PBE0 gives CuLaOSe (P4/nmm) a volume per atom of 18 Å^3/atom. When it is measured, the volume is 18.19 Å³/atom (diffraction).